KNi3(PO4)(P2O7) (P21/c): theory against experiment

### Volume
| source | value | notes |
|---|---|---|
| r2SCAN+U | 11.23 Å³/atom | calculated |
| expt. | 11.23 Å³/atom | 296 K, diffraction |